First-principles data

r2SCANh gives SrTeO3 (No. 60) an average volume per atom of 19.2 Å³ per atom. Experiment gives SrTeO3 (C2) a volume of 17.89 Å³/atom (295 K, diffraction).
PBE0 gives RbTlEr4Ta2W4O24 (No. 4) (remark: 4f moments left out) a total magnetic moment per atom of 0.00 μ_B/atom.
r2SCAN predicts that VW6O12 (No. 148) has a calculated bandgap of 0.36 eV.
r2SCAN predicts that V3B4 (No. 137) has a bulk elastic modulus of 294 GPa.
r2SCAN+rVV10 gives Ca3GeCl3 (No. 221) a transport spin polarization (negative if minority spins dominate) of -20 %, a v_F (rms) of 3.48 10⁵ m/s, a lowest intraband plasma frequency over all polarization directions of 2.45 eV, a product of bulk resistivity and electron mean free path of 30.1 10⁻¹⁶ Ω m², a best-axis resistivity scaling figure of merit ρ_0 × λ of 30.1 10⁻¹⁶ Ω m² and a worst-axis ρλ product of 30.1 10⁻¹⁶ Ω m².
r2SCAN+rVV10 gives Tl3Ta2O6 (P63/mcm) a minimum principal-axis plasma energy ħω_p,min of 0.07 eV, a ratio of the second-largest to the largest principal plasma energy of 1, a planar-surface α_s of 49 %, a light transmittance τ_v of a layer of thickness 10 nm under daylight illumination of 71 %, a negative of the ratio of the real to the imaginary part of the permittivity at 633 nm of 0.29 and an optical reflectivity at a wavelength of 633 nm of 45 %.
r2SCAN, from the Fermi surface gives ZrAg2 (No. 139) a mean plasma frequency of 2.97 eV.
r2SCAN gives Be2Al2CSe3 (No. 115) a bulk elastic modulus of 95 GPa.
r2SCAN gives Si3N4 (R3c) a formation enthalpy of -1.12 eV atom⁻¹. When Si3N4 (β, P63) is measured, the formation enthalpy is -852 kJ/mol, or -1.261 eV/atom.
r2SCAN predicts that LiGaAs (No. 164) has an average volume per atom of 19.4 Å³ per atom.
r2SCAN+U gives spinel Ni2GeO4 a D_calc of 6.03 g/cc and a formation energy with respect to competing phases of -49 meV atom⁻¹.
r2SCAN+rVV10 predicts that NaAgGaAlO4 (No. 10) has a D_calc of 5.74 g/cc, a formation energy with respect to competing phases of 12 meV atom⁻¹ and a cohesive energy per atom of 4.96 eV atom⁻¹.
r2SCAN gives a (010)-oriented AuGaS2 surface (No. 72) a specific surface energy of 0.07 J/m^2.
r2SCAN predicts that MgZrFe4 (No. 216) has a bulk elastic modulus of 111 GPa.
r2SCAN gives Ba2VN3 (Cmce) a total magnetic moment per atom of 0.00 μ_B/atom.
HSE06 predicts that IrSiS (P21/c) has an average volume per atom of 15.5 Å³ per atom.